Computed values

Crystal	Space group	Case	Functional	Remark	Result	experiment
β-TaNO	P21/c	-0.8% biaxial strain in the (010) plane	r2SCAN	-	energy relative to the unstrained cell 2.171 meV/atom; mean in-plane stress, positive in tension -4.140 GPa	-
zirconium molybdate	Pmn2₁	ε_biax = +0.8% in the (001) plane	r2SCAN	-	volume 18.3 Å³/atom	unstrained ZrMo2O8 (Pmn21): volume = 17.87 Å³/atom (diffraction)
ordered Si₀.₅Sn₀.₅	Cm	under an applied pressure of 6 GPa	GFN1-xTB (tight binding)	doubtful: this method may have relaxed the cell to another structure than the given one	lowest optical phonon at the zone centre (negative if imaginary) -32.83 cm⁻¹	-
ordered Cd₀.₂₅Zn₀.₇₅S₀.₇₅Se₀.₂₅	Pmm2	-	PBEsol+D3(BJ)-ATM	-	lowest optical phonon at the zone centre (negative if imaginary) 52.98 cm⁻¹; mean electronic relative permittivity 6.500; long-wavelength refractive index (mean over directions) 2.550	-
Hf5Pd	P4/mmm	-	HSE06	-	elastic constant C33 162.4 GPa; elastic constant C44 73.67 GPa; Poisson's ratio (Hill average) 0.279; longitudinal speed of sound in a polycrystal 3.884 km/s; transverse speed of sound in a polycrystal 2.149 km/s; elastic Debye temperature 257.3 K	-
Al4 N1 P2 Sb1	P-4m2	ε_biax = +0.8% in the (110) plane	MACE-MPA-0 (machine-learned potential)	-	lowest optical phonon at the zone centre (negative if imaginary) 69.78 cm⁻¹	-
Hf1 Rh2 Zn1	Fm-3m	-	HISS	-	volume 15.0 Å³/atom	-
Mo3 S3 Se2 Te1	Cm	ε_biax = +1.5% in the (001) plane	GFN1-xTB (tight binding)	doubtful: it relaxed to a cell whose proportions differ from the given one's by over 8%	energy relative to the unstrained cell 3.983 meV/atom; mean in-plane stress, positive in tension 2.203 GPa	-
InGaAl2Sb4	Cm	-	LDA	-	volume 29.9 Å³/atom	-
Cl2 Pt1 S2	C2/m	+2.4% uniaxial deformation along [010]	HSE06+D3	-	volume 21.4 Å³/atom	-
C2 Na1 O2	C2/m	-	PBEsol	-	mean distance from the Na site to its 6 nearest neighbours 2.447 Å	-
Ir2MnAl	P4/mmm	-	HSE03	-	calculated band gap 0.00 eV	-